{"formula": "GaAlO3", "sg": "I4/mcm", "xc": "PBE", "computed Eg^dir [eV]": 0.600, "measured": "GaAlO3 (alloy, R-3c): band gap 6.45 eV (film, XPS energy-loss onset)"}
{"formula": "ZnO", "case": "ε_[0001] = -2%, uniaxial", "xc": "PBE0@PBE", "computed Eg^dir [eV]": 3.218, "measured": "unstrained ZnO (wurtzite, P63mc): band gap 3.2 eV"}
{"formula": "wurtzite CdS", "sg": "P6_3mc", "xc": "HSE06", "computed Eg^dir [eV]": 1.925, "measured": "band gap 2.4 eV (295 K)"}
{"formula": "ordered Ga0.5Al1.5O3", "sg": "R-3", "case": "+2% (0001) biaxial strain, out-of-plane dimension fixed", "xc": "PBE0@PBE", "computed Eg^dir [eV]": 6.471, "measured": "Ga0.5Al1.5O3 (alloy, R-3c): band gap 7.88 eV (film, XPS energy-loss onset)"}
{"formula": "CdZn7S8", "sg": "P3m1", "case": "+3.6% shear strain between [0001] and [1-100]", "xc": "HSE06@PBE", "computed Eg^dir [eV]": 2.559}
{"formula": "K2Li2AsBr", "sg": "R3m", "xc": "PBE", "computed Eg^dir [eV]": 0.390}
{"formula": "GeTiO4", "sg": "Cmmm", "case": "at the lattice parameters of GeSiO4", "xc": "HSE06", "computed Eg^dir [eV]": 3.251}
{"formula": "ordered MoS1.5Se0.5", "sg": "P2_1/m", "case": "biaxial ε∥ = +2.4%, (001) plane", "xc": "HSE06@PBE", "computed Eg^dir [eV]": 1.746}
{"formula": "SrAl2TiO6", "sg": "R32", "xc": "LDA", "computed Eg^dir [eV]": 1.954}
{"formula": "cubic CaSnO3", "xc": "HSE06@PBE", "computed Eg^dir [eV]": 4.021}
{"formula": "MgO", "sg": "P4_2/mnm", "xc": "PBE+D3(BJ)", "computed Eg^dir [eV]": 3.103, "measured": "MgO (magnesia, Fm-3m): band gap 7.8 eV"}
{"formula": "Ba2SbVO6", "sg": "Amm2", "case": "on the lattice of Pb2SbVO6", "xc": "HSE06", "computed Eg^dir [eV]": 3.044}
{"formula": "BaSrHf2O6", "sg": "P4/mmm", "case": "-2% uniaxial strain along [010]", "xc": "HSE06", "computed Eg^dir [eV]": 5.287}
{"formula": "delafossite CuAlO2", "sg": "R-3m", "xc": "PBE", "computed Eg^dir [eV]": 2.489}
{"formula": "CuCrOS", "sg": "Pm", "case": "+3.6% shear strain between [010] and [100]", "xc": "PBE", "remark": "doubtful: the cell may not be fully relaxed", "computed Eg^dir [eV]": 0.730}
{"formula": "In2GaPAs2", "sg": "P3m1", "xc": "HSEsol", "computed Eg^dir [eV]": 0.158}